First-principles data

| crystal | symmetry | case | method | remark | result | experimental value |
|---|---|---|---|---|---|---|
| HfSnS2Te2 | Pm, monoclinic | - | optB88-vdW | - | D(E) averaged from about 0.2 eV below to about 0.2 eV above EF 0.315 states/eV per atom | - |
| NiBa2B2O6 | C2/m, monoclinic | - | r2SCAN | - | largest atomic spin magnetic moment 1.730 μB | - |
| Al5NP4 | Imm2, orthorhombic | under uniaxial strain of +1.6% in the [010] direction | PBE | - | electron effective mass 0.45 m_0 | - |
| Al3NAs2 | I-4m2 | - | r2SCAN | - | second-order elastic constant C33 127.5 GPa; second-order elastic constant C44 67.50 GPa; νH 0.264; empirically predicted hardness HV 8.526 GPa; polycrystalline P-wave velocity 6.786 km s⁻¹; transverse elastic wave velocity in the polycrystal 3.842 km s⁻¹ | - |
| VMn3Na2O8 | R-3m, rhombohedral | - | PBEsol | - | average volume per atom 11 Å³ per atom | - |
| SnTaS4 | P-6m2, hexagonal | - | rVV10 | without LO-TO splitting | highest Γ-point phonon frequency 369 cm^-1 | - |
| SnGeSb2Te5 | P1, triclinic | P1 chemical order, 44% hetero-pairs | SevenNet-l3i5 (machine-learned potential) | - | energy relative to the ordered Cm structure 0.019 meV per atom | - |
| ordered Hg0.5Zn0.5S | P3m1, trigonal | under uniaxial strain of -1% in the [11-20] direction | PBEsol | doubtful: the gap is so narrow that the bands may be crossed or inverted | theoretical minimum direct band gap 0.129 eV | - |
| ordered Sn0.5Si0.5O2 | Cc, monoclinic | under uniaxial strain of +2.4% in the [010] direction | LAK | - | electron effective mass 0.50 m_0 | - |
| HgCdSSe | Pmm2 | - | revPBE | doubtful: so small a gap may close between the k-points | theoretical band gap 0.1 eV | - |
| Ta3Pb3C4Ge2 | P3m1, trigonal | - | PBEsol | doubtful: it includes the strain energy of another functional's geometry | E_f 0.7 eV/atom | - |
| ZrNb5CN5 | P3m1 | +3% uniaxial strain along [11-20] | PBEsol | - | D(E) averaged from about 0.4 eV below to about 0.4 eV above EF 0.299 states/eV per atom; E(ε) − E(0) 13.77 meV per atom; σ_uniaxial (tensile > 0) 13.85 GPa | - |
| HfSnCu2O4 | Cm, monoclinic | - | LDA | - | E_f -1.8 eV/atom | - |
| mawbyite (H2PbFe2As2O10) | - | - | PBE | - | spin polarisation near the Fermi level -18.51 %; largest atomic spin magnetic moment 3.859 μB | - |
| Mn2RbCs2F9 | P63/mmc, hexagonal | - | PBE+U | - | largest atomic spin magnetic moment 3.960 μB | - |
| Nb2ZrN3 | P2/m | - | r2SCAN | - | mass density 7.913 g/cc; nearest-neighbor distance averaged over all atoms 2.216 Å; lattice parameter a 5.489 Å; lattice parameter b 3.159 Å; c-axis length 7.722 Å; conventional unit cell angle β 90.03 ° | - |
| AgNi2Ti | Fm-3m, cubic | - | MACE-MPA-0 (machine-learned potential) | - | E_f -0.1 eV/atom | - |
| CaNiSi2O6 | C2/c | - | PBE+U | - | largest atomic spin magnetic moment 1.761 μB | - |
| lithium tantalate (LiTaO3) | R-3c, rhombohedral | pressurized to 4 GPa | r2SCAN+rVV10+SOC | - | average volume per atom 10 Å³ per atom | LiTaO3 (R3c) at ambient pressure: volume = 10.56 Å³/atom (diffraction) |
| Fe3SeO6 | R3, rhombohedral | - | rSCAN | - | magnetization M 0.4 μB per atom | - |
| InGa6YN8 | P-42m | - | GFN1-xTB (tight binding) | - | lowest q = 0 optical phonon frequency ν_opt (minus sign if imaginary) 60.00 cm^-1 | - |
| CoVSi | F-43m, cubic | +2% isotropic strain within the (001) plane | PBEsol | without LO-TO splitting | highest Γ-point phonon frequency 374 cm^-1 | - |
| TaSnTiS6 | - | two-dimensional (2D) nanosheet | PBEsol | - | E_f -0.9 eV/atom | - |
| TaP | P-6m2 | - | r2SCAN | - | lattice parameter a 3.318 Å; c-axis length 3.315 Å; mass density 11.13 g/cc; nearest-neighbor distance averaged over all atoms 2.533 Å; minimum nearest-neighbour distance for Ta 2.533 Å | TaP (I41md): density = 11.143 g/cm³ (X-ray) |